When HfMn2P2 (space group I4/mmm) is calculated with DFT-r2SCAN, the unit cell dimension a is 3.817 Å, the unit-cell parameter c is 8.813 Å, the crystal density is 9.060 g/cm3, the average nearest-neighbour interatomic distance is 2.331 Å and the mean P–neighbor distance (5 nearest neighbors) is 2.204 Å.
We ran DFT-r2SCAN on WCr2 (space group Fd-3m) and found that its unit cell dimension a is 6.754 Å, its crystal density is 12.41 g/cm3, its average nearest-neighbour interatomic distance is 2.525 Å and its mean W–neighbor distance (16 nearest neighbors) is 2.831 Å.
When Al4Se3STe2 (space group Cm) is calculated with DFT-HSE06, the unit cell dimension a is 12.73 Å, the lattice parameter b is 7.258 Å, the unit-cell parameter c is 7.268 Å, the crystal density is 3.735 g/cm3, the average nearest-neighbour interatomic distance is 2.398 Å and the β (conventional cell) is 123.2 °.
When η-AuSn4 (space group Ccce) is calculated with DFT-r2SCAN, the unit cell dimension a is 6.492 Å, the lattice parameter b is 12.04 Å, the unit-cell parameter c is 6.536 Å, the crystal density is 8.737 g/cm3, the average nearest-neighbour interatomic distance is 2.893 Å and the mean Au–neighbor distance (8 nearest neighbors) is 2.898 Å. Experiment gives AuSn4 (Ccce) a = 6.516 Å (298 K, Bond X-ray diffractometry, on the paper's own axes). Experiment gives AuSn4 (η, PtSn4 type, Aea2) a density of 9.2 g/cm³.